Computed values

1. Be2B6ON6 (No. 166), non-spin-polarized: r2SCAN formation energy -1.2 eV per atom
2. PtSi2As2 (No. 4): DD-RSH-CAM with spin-orbit coupling calculated excess of the least direct gap over the band gap by DD-RSH-CAM 0.06 eV
3. WFe2 (No. 227): PBE formation energy 0.0 eV per atom
4. VOF3 (No. 63): r2SCAN+D4 formation energy -2.8 eV per atom
5. zinc-blende ZnS: DD-RSH-CAM with spin-orbit coupling calculated band gap 4.0 eV [experiment: band gap = 3.6 eV (sphalerite)]
6. NdVO4 (I41/amd): r2SCAN+rVV10 volume 14 Å³ per atom [experiment: volume = 14.39 Å³/atom (diffraction)]
7. CsInSe2 (No. 71): r2SCAN+rVV10 density 4.90 g/cm³, cohesive energy 3.33 eV/atom
8. AuP (No. 74): r2SCAN density 8.29 g/cm³, energy above competing phases -19 meV/atom, cohesive energy 3.56 eV/atom
9. BiCdO2Cl (No. 63): DD-r2SCANH with spin-orbit coupling calculated band gap 3.6 eV
10. Li4Cu2S3 (No. 63): r2SCAN+rVV10 density 2.89 g/cm³, energy above competing phases 29 meV/atom, cohesive energy 3.72 eV/atom
11. CuMnF5 (No. 2): r2SCAN density 4.06 g/cm³, energy above competing phases 28 meV/atom, cohesive energy 4.03 eV/atom
12. CrF2 (No. 55): r2SCAN+U density 3.67 g/cm³, energy above competing phases 45 meV/atom [experiment: CrF2 (P21/c): density = 3.79 g/cm³ (298 K)]
13. Ag2Te (P212121): r2SCAN with spin-orbit coupling Rashba coefficient of the conduction edge in r2SCAN 1.61 eV Å, share of the conduction edge's spins on one axis in r2SCAN 88 %, overall share of the conduction edge's spins on one axis in r2SCAN 86 %, valley splitting of the valence edge in r2SCAN 0.000 meV
14. Li3TiCl6 (No. 10): r2SCAN formation energy -2.0 eV per atom
15. Rb2CuFeCl6 (No. 139): r2SCAN+U+rVV10 formation energy -1.5 eV per atom
16. ordered Sr0.5Ca0.5O (No. 166): r2SCAN+rVV10 net magnetic moment 0.0 μB per atom
17. Ta2VO6(AsO4) (No. 8): r2SCAN volume 16 Å³ per atom
18. Eu2BrClF2 (No. 51): r2SCAN calculated least direct gap 1.17 eV
19. U2Ni3Si6 (No. 65): r2SCAN formation energy -0.6 eV per atom
20. Li2Hg3 (I213): r2SCAN formation energy -0.2 eV per atom
21. Ac2MgSb4 (No. 6): r2SCAN+rVV10 density 6.97 g/cm³, energy above competing phases 7 meV/atom, cohesive energy 3.92 eV/atom, states at Fermi level 0.14 per eV per atom
22. Sc3Ti2C5 (R-3m), no spin: r2SCAN calculated band gap 0.0 eV
23. Ti6GeTe2 (P-62m): PBEsol formation energy -0.6 eV per atom
24. LiCrS2 (No. 164): r2SCAN largest atomic moment 2.69 μB, magnetisation 0.00 T [experiment: ordered moment = 2.26 μB (for Cr, powder neutron diffraction)]
25. PbO2 (No. 62): PBE calculated band gap 0.0 eV [experiment: PbO2 (β, P42/mnm): optical gap = 1.7 eV]
26. RbMn2AsPo (No. 107): PBEsol formation energy -0.2 eV per atom
27. ThCr2Si2-type LaCo2Si2 (I4/mmm): r2SCAN bulk modulus 121 GPa
28. γ-MnO(OH): PBEsol volume 8 Å³ per atom [experiment: volume = 8.45 Å³/atom (diffraction)]
29. K4BaO3 (No. 119): HSE06 calculated least direct gap 3.15 eV, density 3.04 g/cm³, energy above competing phases 65 meV/atom
30. KAuI3 (No. 139): r2SCAN+rVV10 volume 39 Å³ per atom [experiment: KAuI3 (P21/c): volume = 39.01 Å³/atom (diffraction)]
31. NaP (No. 19): HSE06 calculated least direct gap 1.59 eV, density 2.10 g/cm³, energy above competing phases -26 meV/atom
32. Sr2PbZrO5 (Ima2): r2SCAN formation energy -2.9 eV per atom